Simulation summary

With r2SCAN meta-GGA, we obtain for VFe (Pm-3m) (remark: doubtful) a magnetic moment of 0.34 μB per atom. Experiment gives VFe (Pm-3m) a saturation moment per atom of 0.49 μB (CuZn type, 0 K, ordered state). With GW (G₀W₀@PBE), we obtain for HfO2 (hafnium oxide) (P4_2/nmc) a computed band gap of 6.13 eV. In experiments on HfO2 (phase not stated), the band gap is 6.0 eV. Calculations on Ni2Cu5 (C2/m) with PW91 yield a density of states within about 0.2 eV of the Fermi level of 0.584 states/eV per atom. With SevenNet-l3i5 (machine-learned potential), we obtain for LaGaO3 (lanthanum gallate) (P6_3/mmc) a volume of 14.4 Å³ per atom. Experiment gives LaGaO3 (Pnma) a volume of 11.78 Å³/atom (diffraction).